## boron arsenide (BAs) (P63/mmc, hexagonal), pressure: 3 GPa
GFN1-xTB (tight binding) results
compression modulus: 98 GPa
measured: BAs (zinc blende, F-43m) at ambient pressure: bulk modulus 148 GPa

## CuZn3O4 (Cm, monoclinic)
MACE-MPA-0 (machine-learned potential) results
compression modulus: 123 GPa

## W15Co (Pm-3m)
EAM (force field) results
compression modulus: 287 GPa

## Ca4PSbO (I4mm, tetragonal)
MACE-MPA-0 (machine-learned potential) results
compression modulus: 47 GPa

## Li2ZnAl (Fm-3m, cubic)
PET-MAD-S 1.6 (machine-learned potential) results
compression modulus: 39 GPa

## InGa3Al2Sb6 (P3m1)
SevenNet-0 (machine-learned potential) results
compression modulus: 42 GPa

## YFeBC (P4mm, tetragonal)
MACE-MPA-0 (machine-learned potential) results
compression modulus: 149 GPa

## 1T-platinum diselenide (P-3m1, trigonal)
optB88-vdW results
remark: doubtful: it relaxed to a cell whose proportions differ from the given one's by over 8%
compression modulus: 43 GPa

## YSc2N3 (P21/m)
PET-OMat-S (machine-learned potential) results
compression modulus: 174 GPa

## ZrMn4Al8 (I4/mmm, tetragonal)
MACE-MPA-0 (machine-learned potential) results
compression modulus: 104 GPa

## ordered Si0.5Ge0.5 (R3, rhombohedral)
GFN1-xTB (tight binding) results
compression modulus: 64 GPa

## thallium chloride (TlCl) (Fm-3m, cubic)
PET-OMat-S (machine-learned potential) results
compression modulus: 19 GPa
measured: TlCl (Pm-3m): bulk modulus 23.6 GPa

## InGa2As3 (P3m1, trigonal)
PET-MAD-S 1.6 (machine-learned potential) results
compression modulus: 59 GPa

## ZrTiMoSi6 (P2)
MACE-MPA-0 (machine-learned potential) results
compression modulus: 189 GPa

## CsCl-type CoTi
DFT (PBE) results
remark: doubtful
compression modulus: 164 GPa
measured: bulk modulus 154 GPa

## CaPbF4 (P4/mmm, tetragonal)
DFT (PBE) results
compression modulus: 72 GPa

## ordered In0.75Ga0.25Se0.5S0.5 (P3m1, trigonal)
PBE+D3(BJ) results
compression modulus: 29 GPa

## cubic hafnium oxide
MACE-MPA-0 (machine-learned potential) results
compression modulus: 248 GPa
measured: HfO2 (PbCl2 type, Pnma): bulk modulus 340 GPa

## cubic strontium stannate
rigid-ion Morse (force field) results
compression modulus: 155 GPa

## MgI2 (R-3m)
PBE+D3(BJ) results
compression modulus: 18 GPa

## normal spinel zinc orthostannate
MACE-MPA-0 (machine-learned potential) results
compression modulus: 153 GPa
measured: bulk modulus 150 GPa (inverse cubic spinel, 300 K, high-pressure synchrotron powder XRD)

## BaSnHf2O6 (Pmm2, orthorhombic)
DFT (PBEsol) results
compression modulus: 154 GPa

## Al6P5As (Pmm2, orthorhombic)
PET-OMat-S (machine-learned potential) results
compression modulus: 80 GPa

## BaPbGe2O6 (P4/mmm, tetragonal)
DFT (PBEsol) results
compression modulus: 169 GPa